Q: What does PBE give for the (001) surface of rock-salt HfC in Fm-3m (7.0 Å film)?
A: The density of states within about 0.2 eV of the Fermi level is 0.170 states/eV per atom.

Task: estimate the PBE0@PBE result for the (110) surface of 3C-SiC in F-43m (9.2 Å film, hydrogen-capped).
Answer: ionization potential 6.09 eV

Task: estimate the PBEsol result for a film, in (10-10) orientation, of Ti2Ga (about 8 Å thick, with thallium in place of the outermost gallium).
Answer: density of states within about 0.2 eV of the Fermi level 1.334 states/eV per atom

Q: What does EAM (force field) give for Fe2CoNi in Pmmm?
A: The shear modulus (Hill average) is 46.20 GPa, the Young's modulus (Hill average) is 124.9 GPa, the Poisson's ratio (Hill average) is 0.352, the longitudinal speed of sound in a polycrystal is 4.911 km/s, the transverse speed of sound in a polycrystal is 2.349 km/s and the elastic Debye temperature is 349.8 K.

Task: estimate the PBEsol result for In3Al3Sb4As2 in Cm.
Answer: density 4.976 g/cm³, mean distance to the nearest neighbour 2.625 Å, lattice constant a 16.23 Å, lattice constant b 4.353 Å, lattice constant c 10.43 Å and β of the conventional cell 105.8 °

Q: What does LDA give for N substituting for O (N_{O}) (next to 2 Ta) in Pb2ZrTaO6 in P4/mmm (with 8.33% nitrogen)?
A: The density of states within about 0.4 eV of the Fermi level is 0.316 states/eV per atom.

Task: estimate the r²SCAN result for Mo3ReS5Te2Se in Pm (remark: doubtful: it includes the strain energy of another functional's geometry).
Answer: energy of mixing from Mo3ReS5Se3 and Mo3ReS5Te3 in the Pm structure -7.410 meV/atom

Q: What does PBE0@PBE give for a nanosheet of germanane (GeH) in P-3m1 (1L nanosheet)?
A: The ionization potential is 5.54 eV.

Q: What does PBEsol give for LiAg in I41/amd?
A: The density of states within about 0.4 eV of the Fermi level is 0.306 states/eV per atom.

Task: estimate the PBE+D3(BJ) result for Hf3Zr4TaS16 in P3m1.
Answer: volume 21.2 Å³ per atom

Task: estimate the PBE result for a neutral missing Ge atom (v_{Ge}) (site 3 of 7) in Ge7Si3 in Cm (Ge-rich limit, 30-atom supercell) (remark: doubtful).
Answer: formation energy 3.09 eV

Q: What does rVV10 give for a nanosheet of rucklidgeite (PbBi2Te4) (2 monolayers)?
A: The mean electron effective mass is 0.09 electron masses.

Q: What does PBE give for the (100) surface of In2AlSb3 in I-4m2 (slab thickness = 4.6 Å)?
A: The electron affinity is 3.81 eV.

Q: What does PBE give for the (001) surface of rock-salt YN in Fm-3m (slab thickness = 9.8 Å)?
A: The computed smallest direct gap is 0.280 eV.
When bulk YN (Fm-3m) is measured, the smallest direct gap is 1.45 eV (powder, optical absorption edge).

Task: estimate the PET-OMat-S+D3(BJ) (machine-learned potential) result for a nanosheet of BiSb3Se3Te3 in Cm (1L nanosheet).
Answer: cleavage energy 0.38 J/m²

Task: estimate the PBE result for a film, in (10-10) orientation, of InP (about 10 Å thick, with antimony in place of the outermost phosphorus).
Answer: mean distance to the nearest neighbour 2.804 Å, height between the outermost atoms 10.10 Å and distance from a replaced site to the nearest atom of the rest of the film 3.068 Å